First-principles data

Crystal & Space group & Case & Theory & Remark & Result & lab value \\
\hline
VSnS$_{3}$Se & Pm & - & r²SCAN+D3(BJ) & without LO-TO splitting & highest phonon wavenumber at q = 0 (without LO–TO splitting) 332 1/cm & - \\
AlTe (aluminium monotelluride) & R$\bar{3}$m & C2/m symmetry prior to optimization & rev-vdW-DF2 & - & calculated minimum direct band gap 1.356 eV & - \\
L12 TaRh$_{3}$ & - & +2.4% uniaxial deformation along [001] & r²SCAN+rVV10 & - & DOS near E$_{F}$ (about ±0.2 eV) 0.496 states/eV per atom; mean magnitude of the group velocity on the Fermi surface 5.478 10⁵ m/s; ΔE vs. the undeformed cell 8.432 meV atom⁻¹; σ (uniaxial, tension positive) 7.897 GPa & - \\
InSbO$_{3}$ & R3m & - & HSE06 & - & calculated minimum direct band gap 4.943 eV & - \\
MgGeSnS$_{3}$ & P3m1 & - & r2SCAN & - & E$_{f}$ -0.7 eV atom⁻¹ & - \\
Rb$_{2}$AuF & R$\bar{3}$m & - & PBEsol & - & B$_{0}$ 18 GPa & - \\
Ta$_{3}$AlC$_{2}$ MAX phase & - & +1.5% uniaxial deformation along [0001] & HSE06 & - & atomic volume 13 Å³ per atom & unstrained Ta3AlC2 (P63/mmc): volume = 13.32 Å³/atom (293 K, diffraction) \\
Y4Ti4Si3Ge & I4mm & - & PBEsol & - & E$_{f}$ -0.7 eV atom⁻¹ & - \\
SrYAg2 & P4/mmm & - & r2SCAN & - & ρλ product along [001] 13.80 10⁻¹⁶ Ω m² & - \\
LaMg$_{2}$Si$_{2}$ & I4/mmm & - & r2SCAN & - & phonon-induced electrical resistivity parallel to the basal plane at 300 K 43.98 micro-ohm cm; ρ$_{c}$ (phonon-limited, 300 K) 11.04 micro-ohm cm; electron-phonon mass enhancement parameter λ 0.428; average distance an electron travels between collisions at 300 K 7.094 nm & - \\
pyrite-type SiN$_{2}$ & - & under biaxial strain of +1.2% in the (001) plane & PBEsol & - & ΔE vs. the undeformed cell 5.263 meV atom⁻¹; half-trace of the in-plane stress tensor (compression negative) 9.360 GPa & - \\
CsK$_{3}$Au$_{2}$Bi$_{2}$ & Pm & - & r²SCAN+D3(BJ)-ATM & doubtful & relative permittivity ε$_{r}$ (electronic contribution, averaged over directions) 7.700; directionally averaged long-wavelength refractive index 2.775 & - \\
rhombohedral Zr$_{2}$FeLiO$_{6}$ & R3 & - & r2SCAN & - & highest zone-center phonon frequency of the computed cell 699.3 1/cm; largest atomic spin magnetic moment 4.063 Bohr magnetons & - \\
W$_{3}$MoS$_{4}$Te$_{4}$ & P3m1 & -3% biaxial strain parallel to (0001), zero out-of-plane strain & r²SCAN+D3(BJ) & without LO-TO splitting & highest phonon wavenumber at q = 0 (without LO–TO splitting) 437 1/cm & - \\
InSbGeTe4 & R3m & - & r²SCAN+rVV10 & - & calculated E$_{gap}$ 0.3 eV & - \\
cubic tricopper nitride & - & under biaxial strain of +0.8% in the (110) plane & MS-B86bl & - & atomic volume 14 Å³ per atom & unstrained Cu3N (Pm-3m): volume = 13.87 Å³/atom (diffraction) \\
MgCd$_{3}$Zn$_{3}$Te$_{7}$ & R3m & - & PBEsol & - & B$_{0}$ 43 GPa & - \\
CH$_{5}$NO$_{2}$ & Pc & at p = 3 GPa & HSE06+D3(BJ) & without LO-TO splitting & highest phonon wavenumber at q = 0 (without LO–TO splitting) 3328 1/cm & - \\
BaMg$_{2}$Sb$_{2}$ & P$\bar{3}$m1 & - & PBEsol & - & lowest zone-center optical phonon frequency (negative if imaginary) 69.82 1/cm; mean κ$_{lat}$ (T = 300 K) 6.614 W/m-K; κ$_{L}$ perpendicular to c at 300 K 6.744 W/m-K; lattice thermal conductivity parallel to c (300 K) 6.355 W/m-K; average κ$_{L}$ at 300 K (isotopically pure) 6.744 W/m-K & - \\
NaRh3B & P6/mmm & - & PBEsol+DMFT & - & largest lasting magnetic moment of any d shell in the paramagnetic regime 0.152 Bohr magnetons; largest instantaneous d-shell magnetic moment 1.245 Bohr magnetons; quasiparticle mass enhancement 1.251 & - \\
MgMnCo$_{2}$ & P4/mmm & under biaxial strain of -1.5% in the (001) plane & r²SCAN+rVV10 & - & total magnetic moment per atom 1.0 μ_B/atom & - \\
Al4P3As & P-4m2 & -1% biaxial strain in the (001) plane & r2SCAN & - & ε$_{⊥}$ (normal to the (001) plane) 0.961 % & - \\
Rb$_{2}$PdCuF$_{6}$ & Fm$\bar{3}$m & - & PBEsol & - & spin polarization near the Fermi level 9.82 %; largest atomic spin magnetic moment 0.576 Bohr magnetons & - \\
SrSb3 & C2/m & - & rev-vdW-DF2 & - & DOS near E$_{F}$ (about ±0.4 eV) 0.225 states/eV per atom & - \\
Ba2HgO2Br2 & C2/m & +2.4% uniaxial strain along [001] & SevenNet-l3i5+D3(BJ) (machine-learned potential) & - & ΔE vs. the undeformed cell 1.844 meV atom⁻¹; σ (uniaxial, tension positive) 0.915 GPa & - \\
TiV$_{2}$Co$_{6}$Sn$_{3}$ & Immm & at p = 16 GPa & PBEsol & without LO-TO splitting & highest phonon wavenumber at q = 0 (without LO–TO splitting) 303 1/cm & - \\
CsNaPH & P3m1 & at p = 3 GPa & r2SCAN & - & atomic volume 24 Å³ per atom & - \\
CaCu2Si2N & I4/mmm & - & MACE-MPA-0 (machine-learned potential) & - & B$_{0}$ 104 GPa & - \\
NaBaSrO6I & F-43m & - & r2SCAN & doubtful & directional harmonic mean hole mass ⟨1/m$_{h}$*⟩⁻¹ 1.669 mₑ & - \\
Pt3TeO2Se3 & Cm & - & HSE06 & - & calculated E$_{gap}$ 1.0 eV & - \\
CsYIn$_{2}$I$_{6}$ & R3 & - & LDA & - & E$_{f}$ -1.4 eV atom⁻¹ & - \\
rock-salt AgCl & Fm-3m & +0.8% uniaxial strain along [111] & r2SCAN & - & lowest zone-center optical phonon frequency (negative if imaginary) 114.0 1/cm; relative permittivity ε$_{r}$ (electronic contribution, averaged over directions) 4.521; directionally averaged long-wavelength refractive index 2.126; n$_{e}$ − n$_{o}$ 0.007 & unstrained AgCl (Fm-3m): electronic permittivity = 4 (table mostly at 300 K), refractive index = 2 (infrared) \\